When PbCdSe$_2$ (P4mm) (at 4 GPa) is calculated with r²SCAN+rVV10, the lattice constant a is 5.136 Å, the lattice constant c is 3.730 Å, the density is 8.062 g/cm³, the mean distance to the nearest neighbour is 2.759 Å, the shortest distance from Se to its first shell of neighbours is 2.675 Å and the longest distance from Se to its first shell of neighbours is 2.675 Å.

We ran r²SCAN on perovskite potassium magnesium hydride (ε$_{biax}$ = +0.75% in the (001) plane) and found that its lowest optical phonon at the zone centre (negative if imaginary) is 191.2 cm⁻¹.

We ran PET-OMat-S (machine-learned potential) on ordered Sc$_{0.5}$Ga$_{0.5}$N (P3m1) (at 5 GPa) and found that its bulk modulus is 163 GPa.

When HfTaMoSi6 (P2) ((100) in-plane biaxial strain of +1.2%) is calculated with GGA-PBEsol, the computed band gap is 0.00 eV.

When AlGaInP$_3$ (P3m1) is calculated with revPBE, the electron effective mass is 0.13 m_e.

When baddeleyite-type NbNO (P2$_1$/c) is calculated with GGA-PBEsol, the electron effective mass is 0.96 m_e.

We ran MACE-MPA-0 (machine-learned potential) on Pt$_3$P$_2$Se$_2$ (I2$_1$3) and found that its longitudinal speed of sound in a polycrystal is 3.420 km/s, its transverse speed of sound in a polycrystal is 1.473 km/s and its elastic Debye temperature is 174.4 K.

We ran r²SCAN on defect chalcopyrite cadmium gallium telluride and found that its computed smallest direct gap is 1.575 eV.

We ran GGA-PBE on Zr2CrCN2 (P-3m1) and found that its volume is 11.3 Å³/atom.

When ordered ZnS$_{0.5}$Se$_{0.5}$ (R$\bar{3}$m) is calculated with GGA-PBEsol, the density is 5.896 g/cm³, the mean distance to the nearest neighbour is 2.552 Å, the lattice constant a is 3.623 Å, the lattice constant c is 35.93 Å and the mean distance from the Zn site to its 6 nearest neighbours is 2.573 Å.

When rock-salt protactinium nitride is calculated with rev-vdW-DF2, the density of states within about 0.2 eV of the Fermi level is 0.644 states/eV per atom.

We ran PBE0@PBE on rutile hafnium oxide and found that its computed smallest direct gap is 6.601 eV. Measurements on HfO2 (monoclinic, P21/c) find a smallest direct gap of 5.61 eV (powder, 300 K, diffuse reflectance).